{"formula": "HfSn2PtS8", "sg": "C2/m", "xc": "hybrid DFT (HSE06)", "computed band-gap energy [eV]": 1.62}
{"formula": "Mg2NbRh4In", "sg": "P4/mmm", "xc": "DFT (PBEsol)", "computed band-gap energy [eV]": 0.00}
{"formula": "ordered K2Sr2As0.5P0.5Bi", "sg": "I4mm", "xc": "HSEsol", "computed band-gap energy [eV]": 1.31}
{"formula": "TiWSi2C4", "sg": "P3m1", "xc": "DFT (r2SCAN)", "computed band-gap energy [eV]": 0.00}
{"formula": "normal spinel Mg2TiO4", "sg": "Fd-3m", "xc": "hybrid DFT (HSE06)", "computed band-gap energy [eV]": 6.38}
{"formula": "LaTi2Ga2", "sg": "I4/mmm", "xc": "DFT (LDA)", "computed band-gap energy [eV]": 0.00}
{"formula": "chalcopyrite CuGaSe2", "sg": "I-42d", "xc": "DFT (r2SCAN)", "computed band-gap energy [eV]": 0.56, "observed": "band gap 1.68 eV (bulk)"}
{"formula": "CdI2-type TiTe2", "case": "[1-100]–[0001] shear strain: +3%", "xc": "GW (G0W0@PBEsol)", "computed band-gap energy [eV]": 0.00, "observed": "unstrained TiTe2 (P-3m1): band gap 0 eV (metallic, no gap)"}